First-principles data

The (100) facet of tetragonal CaCo2Si2 in I4/mmm (5.8 Å thin film) was studied in GGA-PBEsol, where its average DOS within approximately ±0.2 eV of the Fermi level equals 0.814 states/eV per atom.

LiCd3Ti4Al4Ga4 in Fmm2 was studied in MACE-MPA-0 (machine-learned potential), where its aggregate shear-wave velocity V_S equals 3.140 km s⁻¹ and its Debye temperature from elastic constants equals 407.7 K.

A Sn dopant on a Ti site (site 1 of 6) in monoclinic Ti6V2CN3 in Cm (1 out of 18) was studied in HSE06 hybrid DFT, where its average DOS within approximately ±0.4 eV of the Fermi level equals 0.423 states/eV per atom.

The (110) facet of cubic HgF2 (9.8 Å thin film) was studied in BEEF-vdW, where its calculated E_gap equals 1.30 eV.

tetragonal RuCu4Al2 in I4mm was studied in HISS, where its average DOS within approximately ±0.4 eV of the Fermi level equals 0.447 states/eV per atom.

Within DFT-LDA, the (100) facet of tetragonal ordered Sn0.8Ge0.2Te in I4 (19.7 Å thin film) is found to have an electron affinity of 4.05 eV.

Within PBE0, a Li dopant on an Al site in hexagonal AgAlO2 in P6_3/mmc (1 out of 8) is found to have a calculated largest eigenvalue gap in the neighborhood of the Fermi level of 2.272 eV, a calculated gap between the highest occupied and lowest unoccupied levels of 0.000 eV, a cell spin magnetic moment of 2 Bohr magnetons and a maximum local spin moment of 0.166 Bohr magnetons. Experiment gives AgAlO2 (Pna21) an optical gap of 2.8 eV (give or take 0.1, at an unstated temperature, by diffuse reflectance, on a powder).

Within GGA-PBEsol, Be substituting for Fe in FeIr3 in P4/mmm (1 in 8) is found to have a unit cell dimension a of 3.763 angstrom, a lattice parameter c of 3.759 angstrom, an average bond length at the dopant site (12 nearest neighbors) of 2.659 angstrom and a change in cell volume per atom of -0.412 %.

The (110) surface of Y4ZnAl in P4/mmm (9.9 Å film) was studied in PET-OMat-S (machine-learned potential), where its surface formation energy equals 0.87 J m⁻².

Within HISS, a thin (110)-oriented layer of Mg3Ir2Ag (around 11 Å in thickness, indices relative to the ordered structure's axes, outermost Ag exchanged for Pd) is found to have a calculated E_gap of 0.00 eV.

Within r2SCAN meta-GGA, the (001) facet of monoclinic MgAg8Sn2 in C2/m (12.7 Å thin film) is found to have a work function of 4.27 eV.

Fe5Pt3Pd2 in P4/mmm was studied in GGA-PBEsol, where its bulk elastic modulus equals 219 GPa.

Within SCAN+rVV10, the (11-20) facet of trigonal NiCuSn2 in P-3m1 (8.0 Å thin film) is found to have a calculated E_gap of 0.00 eV.

The (0001) surface of Au6GeBi2 in P-3m1 (17.4 Å film) was studied in SCAN+rVV10 (remark: doubtful: it includes the strain energy of another functional's geometry), where its surface formation energy equals 0.84 J m⁻².

The (11-20) facet of rhombohedral NaZrS2 in R-3m (3.6 Å thin film) was studied in r2SCAN meta-GGA, where its work function equals 3.35 eV.

tetragonal RuAgO4 in I4_1/a was studied in GGA-PBEsol, where its average DOS within approximately ±0.4 eV of the Fermi level equals 0.497 states/eV per atom.